Task: estimate the r2SCAN meta-GGA result for Na4H3F [P4/mmm] (+0.75% shear strain between [110] and [001]).
Answer: calculated VBM–CBM gap 4.64 eV

Task: estimate the DFT (PBE) result for ScIn2GaO6 [P-6m2] (at 2 GPa).
Answer: lattice constant a 3.415 angstrom, c 12.36 angstrom, calculated density 5.859 g/cc, average nearest-neighbor distance 2.051 angstrom, min. In–1NN distance 2.221 angstrom and longest In bond length in the first coordination shell 2.240 angstrom

Q: What does DFT (PBEsol) give for PbZrO3 [P4mm]?
A: The CBM effective mass is 0.33 m0.

Task: estimate the DFT (PBEsol) result for LiAgCl2 [Pmn21].
Answer: calculated smallest direct gap 2.246 eV

Task: estimate the DFT (PBEsol) result for Au2Zr [I4/mmm, no. 139].
Answer: cell volume per atom 18.2 A^3/atom

Task: estimate the LAK result for CuTi [Pmma, no. 51] (remark: doubtful: it includes the strain energy of another functional's geometry).
Answer: formation energy from the elements -0.05 eV per atom
Experiment gives CuTi (P4/nmm) a formation enthalpy of -22.25 kJ/mol (calorimetry).

Task: estimate the rev-vdW-DF2 result for MoSeTe [P-6m2, no. 187].
Answer: cell volume per atom 23.0 A^3/atom

Task: estimate the r2SCAN meta-GGA result for C2SiTa [P3m1, no. 156] (remark: doubtful: it includes the strain energy of another functional's geometry).
Answer: formation energy from the elements -0.13 eV per atom

Q: What does CHGNet 0.3.0 (machine-learned potential) give for HfMoO5 [I4mm, no. 107] (remark: without LO-TO splitting)?
A: The highest phonon wavenumber at q = 0 (without LO–TO splitting) is 913 cm-1.

Q: What does r2SCAN meta-GGA give for TaWMo2Se8 [P3m1] (remark: doubtful: it includes the strain energy of another functional's geometry)?
A: The formation energy from the elements is -0.75 eV per atom.

Task: estimate the HSE06@PBE result for ordered Sn0.5Si0.5O2 [P21/c, no. 14] (+1% uniaxial strain parallel to [100]).
Answer: calculated smallest direct gap 3.928 eV

Task: estimate the GFN1-xTB (tight binding) result for CuPt-ordered In0.5Ga0.5P (at a pressure of 3 GPa).
Answer: cell volume per atom 23.2 A^3/atom